Computed values

Crystal, Space group, Case, experimental value, Method, Remark, Result
NbAu6Ag, C2/m, "-3.6% uniaxial strain along [001], other dimensions held", -, r²SCAN, -, mean nearest-neighbour distance 2.823 Å; shortest Ag–X distance (X in the first shell) 2.852 Å; longest Ag bond length in the first coordination shell 2.921 Å
MnRuIrGa, "R3m, #160", -, -, PBEsol, -, cell parameter a 4.214 Å; cell parameter along the c axis 10.32 Å; mass density 13.12 g/cm³; mean nearest-neighbour distance 2.572 Å
SrTaNO2, "Ima2, #46", "(001)-plane biaxial strain: -4.5%, cell clamped out of plane", "unstrained SrTaNO2 (tetragonal perovskite, I4/mcm): band gap 2.1 eV (powder, diffuse reflectance)", SCAN+rVV10, -, calculated band gap E_g 1.31 eV
Co4Ga3Al, R-3m, at 6 GPa, -, LDA, -, average DOS within approximately ±0.2 eV of the Fermi level 0.637 states/eV per atom
Ag2GeSSe2, "Cmc2_1, #36", -, -, HSE06, -, calculated band gap E_g 1.18 eV
ordered La4PtSeTe0.5S1.5, "C2/m, #12", "biaxial ε_∥ = -0.75%, (100) plane", -, r²SCAN, -, volume per atom 27.9 Å^3/atom
Al4P3Bi, "I-42m, #121", lattice fixed to that of Ga4P3Bi, -, PET-OMAD-S (machine-learned potential), -, G_Hill 35.19 GPa; VRH-averaged elastic modulus E 91.13 GPa; elastic stiffness constant C11 106.1 GPa; elastic stiffness constant C12 57.96 GPa; elastic stiffness constant C13 58.68 GPa; elastic stiffness constant C33 103.6 GPa
Ta2MoOs, Fm-3m, "+4.5% biaxial strain in the (111) plane, other dimensions held", -, revTPSS, -, average DOS within approximately ±0.2 eV of the Fermi level 0.263 states/eV per atom; average band velocity magnitude at E_F 4.495 10⁵ m/s
LaInTeSe, "R3m, #160", -, -, mTASK, -, average electron effective mass 0.85 m_0
PtSi2, "Pnnm, #58", -, -, CHGNet 0.3.0 (machine-learned potential), -, G_Hill 28.08 GPa; VRH-averaged elastic modulus E 79.59 GPa; Voigt-Reuss-Hill Poisson ratio ν_VRH 0.417; polycrystalline longitudinal elastic wave velocity v_l 4.797 km/s; S-wave velocity of the polycrystalline material 1.807 km/s; Debye temperature from elastic wave velocities 241.4 K
B2 TiRu, "Pm-3m, #221", "ε_[111] = +1.5%, uniaxial", -, PBEsol, -, average DOS within approximately ±0.2 eV of the Fermi level 0.253 states/eV per atom; average band velocity magnitude at E_F 7.300 10⁵ m/s; strain-induced change in total energy 2.126 meV atom⁻¹; uniaxial tensile stress (negative in compression) 3.464 GPa
MoPdTe4, "P2_1/c, #14", -, -, SevenNet-0 (machine-learned potential), without LO-TO splitting, top zone-centre optical mode 138 cm-1
Mn2FePb, "P4/mmm, #123", -, -, rMS-RPBEl, -, average DOS within approximately ±0.2 eV of the Fermi level 0.688 states/eV per atom; average band velocity magnitude at E_F 3.269 10⁵ m/s; spin polarisation of the electronic states near the Fermi level -23.36 %; maximum site-projected spin moment 3.523 Bohr magnetons
NbS, "P-6m2, #187", -, -, rev-vdW-DF2, -, average DOS within approximately ±0.2 eV of the Fermi level 0.629 states/eV per atom; average band velocity magnitude at E_F 5.545 10⁵ m/s
LiGeBiTe3, P3m1, -, -, PBEsol, -, bulk elastic modulus 38 GPa
NbNi5, "F-43m, #216", -, -, PBEsol, -, average DOS within approximately ±0.2 eV of the Fermi level 0.760 states/eV per atom
wolframite-type MgWO4, "P2/c, #13", -, "band gap 4.95 eV (77 K, excitation threshold of thermally stimulated luminescence)", GW (G0W0 from r²SCAN), -, calculated E_g^dir 5.444 eV
MgZrPdIn, "F-43m, #216", -, -, vdW-DF-cx, -, average DOS within approximately ±0.2 eV of the Fermi level 0.447 states/eV per atom; average band velocity magnitude at E_F 5.154 10⁵ m/s
RhCo2CuAl4, "R-3m, #166", -, -, BLYP, doubtful: it includes the strain energy of another functional's geometry, heat of formation -0.56 eV atom⁻¹
C10H18Br2N4S2Sn, "P-1, #2", "ε_[010] = +2.4%, uniaxial", -, HSE06+BSE, "doubtful: the cells may differ in a second way, such as a distortion that only some of them made, so their differences needn't come from the stated change", binding energy of the lowest Q = 0 exciton 1.181 eV; lowest optically allowed excitonic transition energy 3.446 eV
TiRuNiSi3, Pm, -, -, PBEsol, -, heat of formation -0.59 eV atom⁻¹
Pb2RuTaO6, "P4/mmm, #123", under 5 GPa pressure, -, HSEsol, -, net spin moment 0.10 μB/atom
ordered Nb0.8Ta0.2C, "I4/m, #87", -, -, PET-OMat-S (machine-learned potential), without LO-TO splitting, top zone-centre optical mode 590 cm-1
K2MnCl4Br2, I4/mmm, -, -, r²SCAN, doubtful, hole effective mass (harmonic mean over directions) 1.182 m_0